{"formula": "Al2Ru", "sg": "Fm-3m", "xc": "rSCAN", "density of states within about 0.2 eV of the Fermi energy [states/eV per atom]": 0.395, "average Fermi velocity [10⁵ m/s]": 7.972}
{"formula": "NbSe2", "sg": "R-3m", "case": "on the lattice of NbS2", "xc": "DFT-LDA", "density of states within about 0.2 eV of the Fermi energy [states/eV per atom]": 0.564, "average Fermi velocity [10⁵ m/s]": 5.234}
{"formula": "Sn6Ge3Si", "sg": "R3m", "xc": "DFT (PBEsol)", "density of states within about 0.2 eV of the Fermi energy [states/eV per atom]": 0.155}
{"formula": "trigonal CrWN2", "sg": "P-3m1", "case": "+1% [0001] uniaxial strain", "xc": "DFT (PBE)", "remark": "doubtful", "density of states within about 0.2 eV of the Fermi energy [states/eV per atom]": 0.656, "average Fermi velocity [10⁵ m/s]": 4.606, "elastic strain energy [meV/atom]": 1.860, "uniaxial stress σ (positive in tension) [GPa]": 6.613}
{"formula": "GeSiCSn", "sg": "P3m1", "xc": "r2SCAN meta-GGA", "density of states within about 0.2 eV of the Fermi energy [states/eV per atom]": 0.041}
{"formula": "AuGaAl", "sg": "F-43m", "case": "+4.5% biaxial strain in the (001) plane", "xc": "WC", "density of states within about 0.2 eV of the Fermi energy [states/eV per atom]": 0.327, "average Fermi velocity [10⁵ m/s]": 10.33, "elastic strain energy [meV/atom]": 21.20, "average in-plane stress (tensile positive) [GPa]": 3.733}
{"formula": "rhombohedral BiFeO3", "sg": "R3m", "xc": "r2SCAN meta-GGA", "density of states within about 0.2 eV of the Fermi energy [states/eV per atom]": 0.343, "electron spin polarization in an energy window around EF [%]": -40.18, "largest local magnetic moment (spin contribution) [μB]": 3.885, "observed": "BiFeO3 (R3c): ordered moment = 3.9 μB (for Fe, give or take 0.2, including the spin that spreads onto neighbouring oxygen, at 5 K, by inelastic neutron scattering, on a single crystal)"}
{"formula": "C54 TiGe2", "sg": "Fddd", "case": "sheared by +3.6% between the [010] and [001] axes", "xc": "DFT (PBEsol)", "density of states within about 0.2 eV of the Fermi energy [states/eV per atom]": 0.357, "elastic strain energy [meV/atom]": 4.002, "shear stress τ [GPa]": 2.299}
{"formula": "Co2PdPtCu4", "sg": "P4mm", "case": "at 5 GPa", "xc": "DFT (PBE)", "density of states within about 0.2 eV of the Fermi energy [states/eV per atom]": 0.720, "electron spin polarization in an energy window around EF [%]": -49.29, "largest local magnetic moment (spin contribution) [μB]": 1.741}
{"formula": "hexagonal VSiC2", "sg": "P6_3mc", "xc": "DFT (PBE)", "density of states within about 0.2 eV of the Fermi energy [states/eV per atom]": 0.531}
{"formula": "InGa2PBi2", "sg": "I-4m2", "case": "on the lattice of InGa2PSb2", "xc": "DFT-LDA", "density of states within about 0.2 eV of the Fermi energy [states/eV per atom]": 0.107}
{"formula": "AlB2-type YB2", "case": "(0001) plane strained biaxially by +2%", "xc": "DFT (PBE)", "density of states within about 0.2 eV of the Fermi energy [states/eV per atom]": 0.313, "average Fermi velocity [10⁵ m/s]": 6.042, "elastic strain energy [meV/atom]": 10.98, "average in-plane stress (tensile positive) [GPa]": 7.281}
{"formula": "RuPt2Ni3Si3", "sg": "Amm2", "xc": "DFT (PBEsol)", "density of states within about 0.2 eV of the Fermi energy [states/eV per atom]": 0.457}
{"formula": "antiperovskite Fe3PdN", "case": "(001) plane strained biaxially by +3%", "xc": "TPSS", "density of states within about 0.2 eV of the Fermi energy [states/eV per atom]": 0.764, "electron spin polarization in an energy window around EF [%]": -68.08, "largest local magnetic moment (spin contribution) [μB]": 2.709}
{"formula": "tetragonal NbWNiSi6", "sg": "I4mm", "case": "in the unit cell of NbWMoSi6", "xc": "DFT (PBEsol)", "density of states within about 0.2 eV of the Fermi energy [states/eV per atom]": 0.284}
{"formula": "rock-salt CdTe", "sg": "Fm-3m", "xc": "DFT (PBE)", "density of states within about 0.2 eV of the Fermi energy [states/eV per atom]": 0.446, "average Fermi velocity [10⁵ m/s]": 5.329}
{"formula": "ReSTe", "case": "2D form", "xc": "DFT (PBEsol)", "density of states within about 0.2 eV of the Fermi energy [states/eV per atom]": 0.741}
{"formula": "Si5C3Ge2", "sg": "P3m1", "xc": "DFT-LDA", "density of states within about 0.2 eV of the Fermi energy [states/eV per atom]": 0.222}
{"formula": "trigonal AuSbPCl", "sg": "P3m1", "xc": "SCAN", "density of states within about 0.2 eV of the Fermi energy [states/eV per atom]": 0.343}
{"formula": "tetragonal Ag2Cu2PF", "sg": "P4mm", "xc": "DFT (PBEsol)", "density of states within about 0.2 eV of the Fermi energy [states/eV per atom]": 0.099}
{"formula": "trigonal CoAuCu", "sg": "P3m1", "case": "at p = 5 GPa", "xc": "rSCAN", "density of states within about 0.2 eV of the Fermi energy [states/eV per atom]": 0.582, "largest local magnetic moment (spin contribution) [μB]": 1.989}
{"formula": "tetragonal YPd2Si2", "sg": "I4/mmm", "case": "in the unit cell of YNi2Si2", "xc": "r2SCAN+rVV10", "density of states within about 0.2 eV of the Fermi energy [states/eV per atom]": 0.406}
{"formula": "CsCl-type PdLi", "sg": "Pm-3m", "case": "+2% biaxial strain in the (001) plane, other dimensions held", "xc": "DFT (PBEsol)", "density of states within about 0.2 eV of the Fermi energy [states/eV per atom]": 0.351, "average Fermi velocity [10⁵ m/s]": 7.346, "elastic strain energy [meV/atom]": 4.829, "average in-plane stress (tensile positive) [GPa]": 3.211}
{"formula": "MnP-type NiGe", "case": "-1.5% [100] uniaxial strain", "xc": "r2SCAN meta-GGA", "density of states within about 0.2 eV of the Fermi energy [states/eV per atom]": 0.306}